At the Vashishta (force field) level, 8H-SiC (P63mc) (uniaxial strain ∥ [1-100]: +1%) shows a mean atomic volume of 10 Å^3/atom. In the lab, unstrained SiC (8-layer polytype, P63mc) shows a volume of 10.34 Å³/atom (diffraction).
According to rev-vdW-DF2, NiAs-type BiPt (3 GPa) has a mean atomic volume of 23 Å^3/atom. Experiment gives BiPt (P63/mmc) at ambient pressure a volume of 22.13 Å³/atom (diffraction).
At the PET-OMat-S (machine-learned potential) level, K2MoCl3Br3 (R3m) shows a mean atomic volume of 31 Å^3/atom.
At the PBE+D3(BJ) level, Sn2S3Se (P3m1) (biaxial ε∥ = -2%, (0001) plane) shows a mean atomic volume of 23 Å^3/atom.
At the PBE level, Si4C3Ge (Cm) shows a mean atomic volume of 13 Å^3/atom.
At the SCAN level, Ga2AlIn3N6 (P31m) shows a mean atomic volume of 13 Å^3/atom.
At the PBEsol level, monoclinic ZrO2 (P21/c) (uniaxial strain ∥ [010]: +1.5%) shows a mean atomic volume of 12 Å^3/atom. In experiments on unstrained ZrO2 (P21/c), the volume is 11.73 Å³/atom (298 K, diffraction).
According to SevenNet-l3i5 (machine-learned potential), HfGeSi2O8 (Imm2) (10 GPa) has a mean atomic volume of 9 Å^3/atom.
According to PBEsol, Zr2CN (P4/mmm) (+1.5% biaxial strain in the (100) plane) has a mean atomic volume of 13 Å^3/atom.
According to PBE, In2Te3 (Imm2) (+2% uniaxial strain along [001]) has a mean atomic volume of 39 Å^3/atom. Experiment gives unstrained In2Te3 (F-43m) a volume of 35.18 Å³/atom (diffraction).
At the PBEsol level, GeSiSb2O (Cc) (+1% uniaxial strain along [001]) shows a mean atomic volume of 24 Å^3/atom.
At the PBE level, cubic perovskite MoBaO3 shows a mean atomic volume of 14 Å^3/atom.
According to PBEsol, Lu2Te3 (R-3c) has a mean atomic volume of 33 Å^3/atom.
According to r2SCAN+rVV10, MoSnTe4 (P21/m) has a mean atomic volume of 29 Å^3/atom.
According to r2SCAN, Ga2RhLi (Fm-3m) has a mean atomic volume of 14 Å^3/atom. Experimentally, it has a volume of 13.55 Å³/atom (diffraction).
According to PBE, AlNaAsI (Fmmm) has a mean atomic volume of 28 Å^3/atom.
According to r2SCAN, CuSO4 (F-43m) (1.5 GPa) has a mean atomic volume of 19 Å^3/atom. Experimentally, CuSO4 (Pnma) at ambient pressure has a volume of 11.30 Å³/atom (diffraction).
According to PBEsol, AgAuCuIn (P3m1) has a mean atomic volume of 17 Å^3/atom.
According to PET-OMat-S (machine-learned potential), Fe2AlSi (Fm-3m) has a mean atomic volume of 11 Å^3/atom.
At the PBE level, Sb2CO (P-6m2) (15 GPa) shows a mean atomic volume of 14 Å^3/atom.
At the PBE level, Bi2TiFeO6 (Amm2) (remark: doubtful: it relaxed to a cell whose proportions differ from the given one's by over 8%) shows a mean atomic volume of 16 Å^3/atom.
According to PBE, BiAgCs2Br6 (I4/mmm) has a mean atomic volume of 38 Å^3/atom.
At the PBEsol level, Co3Fe (Cmmm) (biaxial ε∥ = -2.4%, (001) plane) shows a mean atomic volume of 10 Å^3/atom.
At the rev-vdW-DF2 level, Ge2V2Te5 (P-3m1) shows a mean atomic volume of 26 Å^3/atom.